ZrHf₂C₂N (P3m1); PBEsol; (ρλ)_c: 22.01 10⁻¹⁶ Ω m²
V₂Te₃ (R3̄), under biaxial strain of +2% in the (0001) plane; optB86b-vdW; density of states N(E) averaged over approximately EF ± 0.2 eV: 1.012 states/eV per atom; spin polarization near the Fermi level: 90.17 %; maximum atom-resolved spin moment: 2.069 μ_B
A15 Nb₃Ir; r2SCAN; wavenumber of the lowest-lying optical phonon at the Brillouin zone centre (negative if imaginary): 112.9 cm^-1
wurtzite aluminum antimonide (P6₃mc); PBEsol (remark: doubtful); volume: 29.3 Å3/atom [measured: AlSb (F-43m): volume 28.86 Å³/atom (diffraction)]
copper stannate (R3̄); LDA; E_form: -1.40 eV/atom
Sc₅B₂N₇ (C2/m); PBEsol; E_form: -1.27 eV/atom
lithium niobite (P6₃/mmc), under biaxial strain of +0.5% in the (0001) plane; WC; ΔE vs. the undeformed cell: 0.826 meV per atom; average in-plane normal stress (+ tensile, − compressive): 2.793 GPa
delafossite AgTaN2 (R-3m), -0.5% biaxial strain in the (11-20) plane; PBE; volume: 13.6 Å3/atom
Pt₂PdNiSi₄ (Pm); r2SCAN; volume: 14.2 Å3/atom
tetragonal bismuth oxyiodide, under biaxial strain of +1.6% in the (001) plane; LDA; computed smallest direct gap: 1.441 eV [measured: unstrained BiOI (P4/nmm): smallest direct gap 1.94 eV (298 K, optical absorption)]
ScFeGe (P6̄2m); PBE; length of lattice vector a: 6.482 Å; length of lattice vector c: 3.968 Å; theoretical density: 5.985 g/cm^3; mean nearest-neighbor separation: 2.583 Å; d_min(Ge–first shell): 2.468 Å; maximum first-shell bond length around germanium: 2.773 Å [measured: a = 6.541, c = 3.89 Å (hexagonal Fe2P-type, single crystal, powder X-ray diffraction)]
Cu₂InAlO₄ (P3̄m1); PBE; length of lattice vector a: 3.110 Å; length of lattice vector c: 11.64 Å; theoretical density: 5.668 g/cm^3; mean nearest-neighbor separation: 1.916 Å
tin disulfide (I4̄2d); PBEsol; computed E_gap: 1.71 eV [measured: SnS2 (P-3m1): band gap 2.28 eV (single crystal, 300 K, indirect, XPS and IPES)]
anduoite (ruthenium diarsenide), under biaxial strain of +0.8% in the (001) plane; PBEsol; volume: 16.8 Å3/atom [measured: unstrained RuAs2 (Pnnm): volume 16.61 Å³/atom (diffraction)]
Al₅P₃AsSb (R3m); PET-OMAD-S (machine-learned potential) (remark: without LO-TO splitting); top zone-centre optical mode: 445 cm^-1
KCu₄As₂ (R3̄m), under biaxial strain of -1.5% in the (0001) plane; PBE; length of lattice vector a: 4.078 Å; length of lattice vector c: 26.44 Å; theoretical density: 5.796 g/cm^3; mean nearest-neighbor separation: 2.583 Å; d_min(Cu–first shell): 2.416 Å; maximum first-shell bond length around copper: 3.074 Å [measured: unstrained KCu4As2 (CaCu4P2 type, R-3m): a = 4.12, c = 25.956 Å]
SnGe₂Pb₂ (R3m); PBE; theoretical density: 6.625 g/cm^3; mean nearest-neighbor separation: 2.745 Å; length of lattice vector a: 4.529 Å; length of lattice vector c: 57.44 Å; average distance from the Pb site to its 4 nearest neighbors: 2.918 Å
lanthanum fluoride (Pnma), ε_[100] = -1%, uniaxial; PBE (remark: without LO-TO splitting); top zone-centre optical mode: 433 cm^-1
Pb2BiVO6 (P4/mmm); PBEsol+U (remark: not the ground state); density of states at the Fermi level: 0.056 states/eV per atom; spin polarization near the Fermi level: 13.83 %; maximum atom-resolved spin moment: 0.803 μ_B
Ba₂SrZr₃O₉ (P3̄m1); rigid-ion Morse (force field); modulus of rigidity (Hill average): 102.6 GPa; polycrystalline Young's modulus (Hill): 258.9 GPa; single-crystal elastic constant C11: 310.8 GPa; single-crystal elastic constant C12: 104.0 GPa; single-crystal elastic constant C13: 127.8 GPa; single-crystal elastic constant C33: 285.3 GPa
InGaAlSb₃ (Imm2); PBEsol; volume: 30.8 Å3/atom
CLYC (CLYC), under biaxial strain of +0.5% in the (110) plane; PBE; volume: 30.1 Å3/atom [measured: unstrained Cs2LiYCl6 (Fm-3m): volume 28.82 Å³/atom (diffraction)]
wurtzite indium nitride, under biaxial strain of -3% in the (101̄0) plane; r2SCAN; ΔE vs. the undeformed cell: 20.61 meV per atom; average in-plane normal stress (+ tensile, − compressive): -6.879 GPa
L12 Fe₃Ge; PBE; E_form: -0.08 eV/atom